Calculated properties

| Crystal | Symmetry | System | Theory | Remark | Result | experiment |
|---|---|---|---|---|---|---|
| Pb₂HgSn₃Se₆ | C2/m | - | r²SCAN | - | theoretical band gap 0.2 eV | - |
| ordered AlAs₀.₆Sb₀.₄ | R3m | - | GGA-PBEsol | without LO-TO splitting | top optical phonon 371 cm-1 | - |
| Sc₃BC₃ | P4/mmm | - | WC | - | volume 12 Å³/atom | - |
| cubic BaFeO3 | Pm-3m | at 1.5 GPa | PET-OMat-S (machine-learned potential) | without LO-TO splitting | top optical phonon 434 cm-1 | - |
| TiPdGe | P6̄2m | (0001) biaxial strain, ε = +3.6% | r²SCAN | - | volume 16 Å³/atom | unstrained TiPdGe (P-62m): volume 15.52 Å³/atom (293 K, diffraction) |
| VPb₂Br₆ | C2/m | - | rMS-RPBEl | - | net moment 0.3 μB/atom | - |
| TiSSe | P-3m1 | - | r²SCAN | doubtful: it includes the strain energy of another functional's geometry | energy of formation -1.4 eV/atom | - |
| Sc₂Te₃ | R3̄c | - | mBJ | - | theoretical smallest direct gap 0.833 eV | - |
| InAlGa2TeSe3 | Cm | -0.8% biaxial strain in the (100) plane | LDA | - | volume 26 Å³/atom | - |
| VSn | P6/mmm | - | GGA-PBEsol | - | resistivity times mean free path, ρλ (along c) 32.03 10⁻¹⁶ Ω m² | - |
| Ca₃PdAs₄ | Immm | - | r²SCAN | without LO-TO splitting | top optical phonon 253 cm-1 | - |
| pyrite-type SiN₂ | - | [111] axis strained by +2%, remaining dimensions unchanged | r²SCAN | - | theoretical smallest direct gap 6.119 eV | - |
| PtB | C2/m | - | r²SCAN+rVV10 | - | volume 12 Å³/atom | PtB (P63/mmc): volume 9.91 Å³/atom (diffraction) |
| ordered CaIn₀.₅Ga₀.₅N | P4mm | P = 3 GPa | HSE | - | density of states within about 0.2 eV of the Fermi level 0.106 states/eV per atom | - |
| ordered CsAuSe₀.₅Te₀.₂₅S₀.₂₅ | Imm2 | - | GGA-PBEsol | without LO-TO splitting | top optical phonon 328 cm-1 | - |
| Na₂AcYTe₄ | P2/m | - | r²SCAN | - | volume 35 Å³/atom | - |